Computed values

We ran PBE on indium gallium aluminum phosphide (InGaAlP$_{3}$) in No. 44 and found that its ρ is 3.730 g/cm³, its average nearest-neighbor distance ⟨d$_{NN}$⟩ is 2.422 Å, its lattice parameter a is 3.990 Å, its cell length b is 3.996 Å, its cell length c is 17.00 Å and its min. NN distance for Ga is 2.401 Å.
When CdCo$_{2}$SiO$_{5}$ in No. 129 is calculated with PBE+U, the largest local spin magnetic moment μ$_{spin}$ is 2.730 Bohr magnetons.
When CSi$_{5}$ in No. 44 is calculated with PBEsol, the formation enthalpy is 0.12 eV per atom.
We ran GFN1-xTB (tight binding) on ordered Ge$_{0.625}$Si$_{0.375}$ in No. 156 (+1.2% isotropic strain within the (0001) plane) and found that its E$_{strain}$ is 3.193 meV/atom and its direction-averaged in-plane stress σ$_{ip}$ (positive for tension) is 1.804 GPa.
When ordered NbAs$_{0.5}$P$_{1.5}$ in No. 8 (-1.5% axial strain in the [001] direction) is calculated with MACE-MPA-0 (machine-learned potential), the E$_{strain}$ is 2.268 meV/atom and the uniaxial stress (tension positive) is -2.879 GPa.
When Zr4Cr3N7 in C2/m is calculated with PBEsol, the theoretical band gap is 0.00 eV.
We ran revPBE on lithium bismuth oxide (LiBiO$_{3}$) in No. 148 (remark: without LO-TO splitting) and found that its top zone-centre optical mode is 498 cm-1.
We ran PBEsol on Hf$_{2}$InC MAX phase in No. 194 and found that its volume is 17.3 Å³/atom.
When Ca$_{3}$SiS in No. 74 is calculated with r²SCAN, the VRH shear modulus G is 17.97 GPa, the modulus of elasticity (Hill average) is 47.05 GPa, the polycrystalline Poisson's ratio ν (Hill average) is 0.309, the longitudinal wave speed c$_{L}$ in a polycrystal is 5.544 km/s and the transverse elastic wave velocity in the polycrystal is 2.917 km/s.
When NiCu$_{5}$ intermetallic in No. 12 (ε$_{biax}$ = -2.25% in the (001) plane, all other strains zero) is calculated with PBEsol, the electronic density of states near the Fermi level (within about 0.2 eV) is 0.399 states/eV per atom, the E$_{strain}$ is 16.87 meV/atom and the direction-averaged in-plane stress σ$_{ip}$ (positive for tension) is -11.00 GPa.
We ran WC on W$_{2}$CoPt intermetallic in No. 25 (pressurized to 8 GPa) and found that its electronic density of states near the Fermi level (within about 0.2 eV) is 0.551 states/eV per atom and its mean magnitude of the group velocity on the Fermi surface is 4.621 10⁵ m/s.
When zinc indium tin nitride (ZnIn$_{4}$SnN$_{6}$) in No. 8 is calculated with SevenNet-0 (machine-learned potential) (remark: without LO-TO splitting), the top zone-centre optical mode is 562 cm-1.
We ran SevenNet-l3i5 (machine-learned potential) on Sr3Ti2SnO9 in P4/mmm (+4.5% biaxial strain in the (001) plane, other dimensions held) and found that its E$_{strain}$ is 54.68 meV/atom and its direction-averaged in-plane stress σ$_{ip}$ (positive for tension) is 13.72 GPa.
When CuBiOTe in No. 129 (+1% isotropic strain within the (001) plane) is calculated with PBE (remark: doubtful), the electronic density of states near the Fermi level (within about 0.2 eV) is 0.093 states/eV per atom.
When L10 CoNi in No. 123 (pressurized to 10 GPa) is calculated with SevenNet-0 (machine-learned potential), the volume is 10.2 Å³/atom.
Experimentally, GaTe0.5Se0.5 (alloy, monoclinic, C2/m) has a band gap of 1.8 eV (nanostructure, photoluminescence). We ran rev-vdW-DF2 on ordered GaTe$_{0.5}$Se$_{0.5}$ in No. 160 (ε$_{biax}$ = -3.6% in the (0001) plane, all other strains zero) and found that its theoretical band gap is 0.45 eV.
Experiment gives Co (P63/mmc) a saturation moment per atom of 1.7 μB (bulk). We ran LDA on Co in No. 227 (remark: doubtful) and found that its net spin moment is 1.49 Bohr magnetons per atom.
We ran PBEsol on calcium lead hafnium oxide (CaPbHf$_{2}$O$_{6}$) in No. 123 and found that its ρ is 8.540 g/cm³, its average nearest-neighbor distance ⟨d$_{NN}$⟩ is 2.201 Å, its lattice parameter a is 4.082 Å, its cell length c is 8.172 Å and its average Hf-site bond length (6 nearest neighbors) is 2.042 Å.
We ran LAK on WAl$_{5}$ intermetallic in No. 182 (+1.6% axial strain in the [0001] direction) and found that its electronic density of states near the Fermi level (within about 0.4 eV) is 0.171 states/eV per atom, its E$_{strain}$ is 3.400 meV/atom and its uniaxial stress (tension positive) is 4.421 GPa.
We ran r²SCAN on Sc$_{3}$La intermetallic in No. 225 (remark: without LO-TO splitting) and found that its top zone-centre optical mode is 187 cm-1.
As measured, unstrained BN (hexagonal, P63/mmc) has a band gap of 5.97 eV (single crystal). We ran PBEsol on h-BN (uniaxial [1$\bar{1}$00] strain of +1.5%, laterally clamped) and found that its theoretical band gap is 3.36 eV.
When lead hafnium zirconium oxide (Pb$_{2}$HfZrO$_{6}$) in No. 225 is calculated with SevenNet-l3i5 (machine-learned potential), the volume is 14.6 Å³/atom.
We ran PBEsol on Tl2ZnHgBr6 in P4/mmm (at 4.5 GPa) and found that its electronic density of states near the Fermi level (within about 0.2 eV) is 0.049 states/eV per atom.
When Sc$_{2}$ZnSiO$_{6}$ in No. 14 (strained +2.25% in shear between [100] and [010]) is calculated with PBEsol, the effective mass of electrons is 2.11 m0.
We ran PET-MAD-S 1.6 (machine-learned potential) on GeSi$_{2}$ in No. 156 and found that its volume is 21.0 Å³/atom.
We ran PBE+SOC on Ge in P63/mmc and found that its electronic density of states near the Fermi level (within about 0.2 eV) is 0.443 states/eV per atom.
When cobalt sulfide (Co$_{9}$S$_{8}$) in No. 225 is calculated with WC, the electronic density of states near the Fermi level (within about 0.4 eV) is 0.414 states/eV per atom.
When gallium aluminum antimonide (GaAl$_{2}$Sb$_{3}$) in No. 119 is calculated with r²SCAN, the elastic stiffness c13 is 39.37 GPa, the elastic stiffness c33 is 85.00 GPa, the elastic stiffness c44 is 41.68 GPa, the polycrystalline Poisson's ratio ν (Hill average) is 0.250, the Vickers hardness H$_{V}$ from an empirical formula is 5.007 GPa and the longitudinal wave speed c$_{L}$ in a polycrystal is 4.644 km/s.
We ran PBEsol on ordered NiP$_{0.5}$As$_{0.5}$ in No. 38 (+3% axial strain in the [010] direction) and found that its electronic density of states near the Fermi level (within about 0.4 eV) is 0.552 states/eV per atom, its E$_{strain}$ is 5.354 meV/atom and its uniaxial stress (tension positive) is 4.496 GPa.
We ran PBEsol on a free-standing 2D crystal of ordered MoSe$_{1.5}$Te$_{0.5}$ and found that its reciprocal of the direction-averaged inverse hole effective mass is 0.664 m0.
We ran PET-MAD-S 1.6 (machine-learned potential) on ThPt2Si2 in I4/mmm and found that its minimum optical phonon frequency ω$_{min}$ at the Γ point (imaginary modes negative) is 39.07 cm-1.
We ran r2SCAN+D3(BJ)-ATM on aluminum indium nitride (Al$_{5}$InN$_{6}$) in No. 157 and found that its volume is 11.1 Å³/atom.